Simulation summary

Ga2AlP3 (space group I-4m2, no. 119)
functional: rSCAN
calculated lowest direct bandgap: 2.074 eV

vanadium pentoxide (V2O5) (space group Pmm2, no. 25), constrained to the Ta2O5 lattice
functional: DFT (PBEsol)
remark: doubtful: a control may not isolate what it is meant to, or may not be quite as described
mean NN distance: 1.813 Å
V-site bond distance averaged over the first neighbor shell: 2.022 Å

CaSi6N8 (space group Imm2, no. 44)
functional: DFT (PBE)
hole effective mass m_h* harmonically averaged over directions: 1.538 m_0

tetragonal perovskite potassium niobate
functional: DFT (PBEsol)
cell parameter a: 3.969 Å
c lattice constant: 4.060 Å
density: 4.673 g/cm3
mean NN distance: 2.096 Å
minimum distance from K to its nearest neighbors: 2.771 Å
longest K–neighbour distance in the first coordination sphere: 2.908 Å
measured: a = 3.997, c = 4.063 Å (tetragonal); KNbO3 (perovskite type): density = 4.62 g/cm³ (X-ray cell volume)

Te2SiO6 (space group P2_1/c, no. 14)
functional: DFT (PBEsol)
calculated lowest direct bandgap: 3.660 eV

Nb2RuCo3 (space group P6_3/mmc, no. 194)
functional: WC
mean density of states in a window of roughly ±0.4 eV centred on E_F: 1.405 states/eV per atom
spin polarization near the Fermi level: -7.81 %
maximum local spin moment: 0.460 μ_B

Na2Ba2H3F3 (space group P-4m2), at 6 GPa
functional: PBEsol+D3(BJ)
cell volume per atom: 13 Å³ per atom

SnSi5C6 (space group P3m1, no. 156), (0001) biaxial strain, ε = +0.75%
functional: GFN1-xTB (tight binding)
hole effective mass m_h* harmonically averaged over directions: 1.225 m_0
strain energy: 1.966 meV atom⁻¹
⟨σ_∥⟩ (tension positive): 3.590 GPa

PdBi2 (space group Pnnm, no. 58)
functional: MACE-MPA-0 (machine-learned potential)
enthalpy of formation: -0.2 eV/atom

ScSbTe3, sheet
functional: DFT (PBE)
conduction band minimum below the vacuum level: 4.8 eV

Au4C3 (space group R-3m, no. 166), under 7.5 GPa pressure
functional: DFT (PBEsol)
volume change: -4.736 %

WMoSTe3 (space group P3m1), +1% uniaxial strain along [11-20]
functional: rev-vdW-DF2
mean transverse strain ε_trans: -0.205 %

SnWO5 (space group Pm, no. 6), (001) biaxial strain, ε = +1.5%
functional: SevenNet-0 (machine-learned potential)
cell volume per atom: 15 Å³ per atom

Ga2Al2Se3S (space group P3m1, no. 156), under 1.5 GPa pressure
functional: DFT (LDA)
cell volume per atom: 22 Å³ per atom

Co2PtPd3Ni6 (space group Pmm2, no. 25)
functional: MACE-MPA-0 (machine-learned potential)
isotropic shear modulus μ (Hill approximation): 81.47 GPa
Hill-averaged Young's modulus: 214.6 GPa
Poisson's ratio (Voigt–Reuss–Hill average): 0.317
polycrystalline longitudinal elastic wave velocity v_l: 5.301 km s⁻¹
polycrystalline shear wave velocity: 2.743 km s⁻¹
elastic-constant Debye temperature T_D: 393.1 K

Sn3P4 (space group P63/m)
functional: DFT (LDA)
enthalpy of formation: 0.3 eV/atom

In2PAs (space group C2)
functional: MS2
remark: doubtful: it includes the strain energy of another functional's geometry
enthalpy of formation: -0.2 eV/atom

fluorite-type magnesium fluoride, under 8 GPa pressure
functional: GW (G0W0 from LDA)
calculated lowest direct bandgap: 12.12 eV
measured: MgF2 (P42/mnm) at ambient pressure: optical gap = 11.8 eV (single crystal)

InGa4As3Sb2 (space group Cm)
functional: DFT (r2SCAN)
remark: doubtful: it includes the strain energy of another functional's geometry
enthalpy of formation: -0.3 eV/atom

Sr2Pb2O3S (space group Fmm2)
functional: rev-vdW-DF2
longest S–neighbour distance in the first coordination sphere: 2.861 Å

ordered Si1.5Ge0.5C (space group P3m1, no. 156), under 2 GPa pressure
functional: DFT (LDA)
remark: doubtful: the average over energy may be far from the value at the Fermi level itself, and can even change the other way
mean density of states in a window of roughly ±0.4 eV centred on E_F: 0.218 states/eV per atom

rock-salt lead telluride (space group Fm-3m, no. 225)
functional: DFT (PBEsol)
density: 8.315 g/cm3
mean NN distance: 3.221 Å
cell parameter a: 6.443 Å
avg. NN distance at the Pb site (6 neighbors): 3.221 Å
measured: density = 8.16 g/cm³ (altaite, 293 K), a = 6.461 Å (X-ray powder diffraction)

gamma-Zn3P2O8, [010] axis strained uniaxially by +1%
functional: PET-OMAD-S (machine-learned potential)
cell volume per atom: 12 Å³ per atom
measured: unstrained Zn3P2O8 (C2/c): volume = 12.80 Å³/atom (diffraction)

Ag3Zn3Ge2 (space group Pmm2), +1.6% biaxial strain in the (001) plane
functional: DFT (r2SCAN)
remark: doubtful
strain energy: 2.019 meV atom⁻¹